Simulation summary

crystal & space group & system & functional & result & measured \\
\hline
HfCoGe & P-62c & - & GGA-PBEsol & lattice constant a 6.644 Å; lattice constant c 6.899 Å & - \\
D022 Pd$_3$In & - & Lu incorporated on the Pd sublattice (site 1 of 2), 16.7% Lu & r²SCAN & lattice constant a 4.690 Å; lattice constant c 6.273 Å; mean distance from the doped site to its 12 nearest neighbours 2.935 Å; change in volume per atom 7.322 % & - \\
B$_6$P$_2$AsSb$_3$ & P3m1 & - & r²SCAN & lattice constant a 3.502 Å; lattice constant c 17.17 Å & - \\
InCrGaF$_6$ & C2 & - & HSE06 & lattice constant a 5.653 Å; lattice constant b 9.124 Å; lattice constant c 6.014 Å & - \\
Ba$_3$ZrTa$_2$O$_9$ & P4/mmm & S incorporated on the O sublattice (site 2 of 4), 1 in 18 & r²SCAN & lattice constant a 4.135 Å; lattice constant c 12.82 Å; mean distance from the doped site to its 2 nearest neighbours 2.410 Å; change in volume per atom 3.798 % & - \\
SnPt$_2$SSe$_5$ & Cm & - & r2SCAN+D3(BJ) & lattice constant a 19.26 Å; lattice constant b 3.722 Å; lattice constant c 5.693 Å; density 7.613 g/cm³; mean distance to the nearest neighbour 2.495 Å; β of the conventional cell 90.58 ° & - \\
HfGe3O8 & P2/m & - & HSE06 & lattice constant a 4.507 Å; lattice constant b 2.960 Å; lattice constant c 9.063 Å & - \\
TiSnPt$_2$Se$_8$ & P$\bar{1}$ & Sb incorporated on the Se sublattice (site 4 of 4), 1 in 16 & r2SCAN+rVV10 & lattice constant a 3.702 Å; lattice constant b 6.599 Å; lattice constant c 11.77 Å; mean distance from the doped site to its 3 nearest neighbours 2.920 Å; change in volume per atom 0.512 % & - \\
Sr2AlNbO6 & Fm-3m & Se substituting for Nb, 1 in 4 & r²SCAN & lattice constant a 7.763 Å; mean distance from the doped site to its 6 nearest neighbours 1.926 Å; change in volume per atom -0.935 % & - \\
FeCo$_2$NiSe$_6$ & R3 & - & r²SCAN & lattice constant a 6.021 Å; lattice constant c 15.91 Å & - \\
MnRuCoGa & F-43m & - & r²SCAN & lattice constant a 5.841 Å & - \\
AuGaSe$_2$ & Cc & - & GGA-PBEsol & lattice constant a 8.966 Å; lattice constant b 8.749 Å; lattice constant c 6.402 Å & - \\
SrTl$_2$SnCl$_6$ & R3 & Pb incorporated on the Tl sublattice (site 2 of 2), 1 in 8 & GGA-PBEsol & lattice constant a 7.781 Å; lattice constant c 17.96 Å; mean distance from the doped site to its 6 nearest neighbours 2.997 Å; change in volume per atom -2.595 % & - \\
purple gold (AuAl$_2$) & - & Sb incorporated on the Al sublattice, 1 in 16 & r²SCAN & lattice constant a 6.049 Å; mean distance from the doped site to its 4 nearest neighbours 2.715 Å; change in volume per atom 2.170 % & - \\
ordered Mg$_3$In$_{0.5}$Al$_{0.5}$ & P4/mmm & Ag incorporated on the Mg sublattice (next to 2 Al, 2 In and 8 Mg), 8.33% Ag & r²SCAN & lattice constant a 4.367 Å; lattice constant c 8.771 Å; mean distance from the doped site to its 12 nearest neighbours 3.061 Å; change in volume per atom -2.696 % & - \\
P$_4$N$_3$Cl$_{11}$ & R3 & C incorporated on the N sublattice, 1 in 6 & r²SCAN & lattice constant a 10.85 Å; lattice constant c 14.54 Å; mean distance from the doped site to its 2 nearest neighbours 1.683 Å; change in volume per atom 0.946 % & - \\
Ba$_3$Rh & Cmcm & - & r²SCAN & lattice constant a 4.309 Å; lattice constant b 14.90 Å; lattice constant c 10.95 Å; density 4.866 g/cm³; mean distance to the nearest neighbour 3.124 Å; shortest distance between two atoms 2.997 Å & - \\
TiGeO$_4$ & I4$_1$md & - & r²SCAN & lattice constant a 6.351 Å; lattice constant c 5.877 Å & - \\
AuCu3 & Pmmm & - & r²SCAN & lattice constant a 2.718 Å; lattice constant b 3.554 Å; lattice constant c 5.409 Å & - \\
Sc$_4$PtPd$_2$Zn & R$\bar{3}$m & Lu incorporated on the Sc sublattice (14-fold site), 1 in 16 & r²SCAN & lattice constant a 4.673 Å; lattice constant c 23.00 Å; mean distance from the doped site to its 14 nearest neighbours 3.091 Å; change in volume per atom 0.780 % & - \\
Ti$_5$V$_7$ & P$\bar{3}$m1 & Zr incorporated on the Ti sublattice (next to 6 V), 1 in 15 & r²SCAN & lattice constant a 5.059 Å; lattice constant c 8.193 Å; mean distance from the doped site to its 6 nearest neighbours 2.687 Å; change in volume per atom 0.811 % & - \\
CdGa6N2P5 & C2 & middle pair & r²SCAN & lattice constant a 5.196 Å; lattice constant b 37.18 Å; lattice constant c 5.197 Å; shortest distance between the two Cd atoms 5.114 Å & - \\
L10 NiPt & P4/mmm & Ru incorporated on the Pt sublattice, 1 in 16 & r²SCAN & lattice constant a 2.707 Å; lattice constant c 3.580 Å; mean distance from the doped site to its 12 nearest neighbours 2.630 Å; change in volume per atom 0.009 % & - \\
La3Rh9B2Ge & P-3m1 & - & r²SCAN & lattice constant a 6.142 Å; lattice constant c 7.644 Å & - \\
α-Zn$_3$BPO$_7$ & - & - & HSE06 & lattice constant a 9.757 Å; lattice constant b 12.85 Å; lattice constant c 4.914 Å & a = 9.725, b = 12.72, c = 4.874 Å (single crystal, single-crystal X-ray diffraction, on the paper's own axes) \\
WCo8 & I4/mmm & - & GGA-PBEsol & lattice constant a 7.446 Å; lattice constant c 3.497 Å; density 11.22 g/cm³; mean distance to the nearest neighbour 2.426 Å; shortest distance between two atoms 2.415 Å & - \\
Mo$_3$Ni & Pm$\bar{3}$n & Pd incorporated on the Ni sublattice, 1 in 8 & r²SCAN & lattice constant a 4.872 Å; mean distance from the doped site to its 12 nearest neighbours 2.771 Å; change in volume per atom 0.948 % & - \\
TaTe$_4$ & Cccm & Cr incorporated on the Ta sublattice, 1 in 8 & GGA-PBEsol & lattice constant a 9.179 Å; lattice constant b 9.184 Å; lattice constant c 6.778 Å; mean distance from the doped site to its 8 nearest neighbours 2.769 Å; change in volume per atom -0.515 % & - \\
HgO & P3221 & Co substituting for Hg, 8.33% Co & r2SCAN+rVV10 & lattice constant a 3.546 Å; lattice constant c 8.644 Å; mean distance from the doped site to its 2 nearest neighbours 1.904 Å; change in volume per atom -3.050 % & - \\
P & Amm2 & - & r2SCAN+D3(BJ) & lattice constant a 3.247 Å; lattice constant b 9.945 Å; lattice constant c 7.868 Å & - \\
alpha-MoB$_2$ & - & Zr incorporated on the Mo sublattice, 25% Zr & r²SCAN & lattice constant a 3.050 Å; lattice constant c 3.382 Å; mean distance from the doped site to its 12 nearest neighbours 2.451 Å; change in volume per atom 4.007 % & - \\
D88 Ti$_5$Si$_3$ & - & Na incorporated on the Ti sublattice (15-fold site), 1 in 20 & r²SCAN & lattice constant a 7.460 Å; lattice constant c 5.164 Å; mean distance from the doped site to its 15 nearest neighbours 3.065 Å; change in volume per atom 1.516 % & - \\